Formula	Space group	System	Theory	Remark	Calculated Eg [eV]	experimental value
tetragonal barium titanium oxide	P4mm, tetragonal	-	PBE0	-	4.1	band gap 3.2 eV (undoped)
cubic caesium lead chloride	-	after r2SCAN+rVV10 structural relaxation	G₀W₀@HSE06	-	3.9	-
Ti2Sm2O5S2	I4/mmm, tetragonal	-	r2SCAN+rVV10	4f levels left out	1.1	band gap 2.0 eV
α-Zn2BaAs2	Pnma, orthorhombic	geometry: r2SCAN	G₀W₀@PBE	-	0.8	Zn2BaAs2 (tetragonal ThCr2Si2-type (beta), I4/mmm): band gap 0.23 eV (ceramic, four-probe dc conductivity)